Calculated properties

According to GGA-PBEsol, K2Li2ThO4 [No. 12] (ε_biax = -0.75% in the (001) plane) has a largest Li–ligand distance in the first coordination shell of 2.095 Å and a strain component in the direction normal to (001) of 0.377 %.
At the HISS level, MnW3B8 [No. 69] (remark: not the ground state) shows an atomic volume of 8.6 Å^3/atom.
According to HSE, B19 WIr [Pmma] (-1.5% biaxial strain in the (010) plane) has a near-Fermi-level density of states (DOS, window half-width ≈ 0.2 eV) of 0.456 states/eV per atom, an avg. Fermi velocity v_F of 6.670 10⁵ m/s, an E(ε) − E(0) of 17.30 meV atom⁻¹ and an average in-plane stress (tensile positive) of -12.82 GPa.
At the r2SCANh level, SbSO3F [No. 11] shows a calculated band gap of 4.72 eV.
According to r²SCAN, NaBiSeTe [No. 160] has an E_f of -0.75 eV per atom.
At the DD-r2SCANH level, AlB2N3 [No. 44] (under 5 GPa) shows a calculated band gap of 5.21 eV.
At the vdW-DF level, MgAgInTe3 [Cm] (on the lattice of MgAgGaTe3) shows a calculated minimum direct band gap of 0.372 eV.
At the PET-OMat-S+D3(BJ) (machine-learned potential) level, MgVBr4 [No. 10] shows an atomic volume of 25.5 Å^3/atom.
According to TASK, CsSrScI6 [P312] (remark: doubtful) has a directionally averaged hole effective mass (harmonic mean) of 5.397 mₑ.
At the optB88-vdW level, 2H-tungsten disulfide (+2% [11-20] uniaxial strain) shows an atomic volume of 18.6 Å^3/atom. In experiments on unstrained WS2 (P63/mmc), the volume is 17.68 Å³/atom (diffraction).
According to WC, Hf2MoPt [Fm-3m] has a near-Fermi-level density of states (DOS, window half-width ≈ 0.2 eV) of 0.352 states/eV per atom and an avg. Fermi velocity v_F of 4.458 10⁵ m/s.
According to r²SCAN, ordered Mg0.2Cd0.8S0.4Se0.6 [No. 160] (cell parameters taken from MgZn4S2Se3) (remark: without LO-TO splitting) has a highest phonon wavenumber at q = 0 (without LO–TO splitting) of 433 1/cm.